Task: estimate the GW (G0W0@HSE06) result for CsIF6 [R-3, #148] (+2% (10-10) biaxial strain).
Answer: calculated lowest direct bandgap 7.454 eV

Task: estimate the r²SCAN+D3(BJ) result for Hg2Te2Se3S [Cm, #8].
Answer: calculated lowest direct bandgap 0.805 eV

Q: What does DD-r²SCANH give for Cd3ZnSe4 [P-43m, #215] (external pressure of 10 GPa)?
A: The calculated lowest direct bandgap is 2.428 eV.

Task: estimate the HSE06 result for CsKSe [C2/m] (on the lattice of CsTlSe).
Answer: calculated lowest direct bandgap 2.245 eV

Q: What does HSE06 give for In2AlP2As [P3m1, #156] (biaxially strained by +1% in the (0001) plane, cell otherwise fixed)?
A: The calculated lowest direct bandgap is 1.703 eV.

Q: What does HISS give for MgS [P63mc]?
A: The calculated lowest direct bandgap is 5.091 eV.

Task: estimate the DD-RSH-CAM result for Mg3CdO4 [P4/nmm].
Answer: calculated lowest direct bandgap 5.511 eV

Task: estimate the AM05 result for Al4SiC4 [P63mc].
Answer: calculated lowest direct bandgap 1.666 eV
Measurements on it find a smallest direct gap of 3.2 eV (hexagonal wurtzite-type Al4SiC4, phase modulated spectroscopic ellipsometry).

Task: estimate the HISS result for Cu3PS4 [I-42m].
Answer: calculated lowest direct bandgap 2.795 eV

Task: estimate the HSE12s result for GeSSe [Cc, #9].
Answer: calculated lowest direct bandgap 3.344 eV

Q: What does LDA give for SiSn [P63mc] (+2% biaxial strain in the (0001) plane, other dimensions held) (remark: doubtful: the gap is so narrow that the bands may be crossed or inverted)?
A: The calculated lowest direct bandgap is 0.073 eV.

Q: What does HSE06 give for NaAgF2 [P21/m, #11] (uniaxial strain ∥ [100]: +1%)?
A: The calculated lowest direct bandgap is 3.197 eV.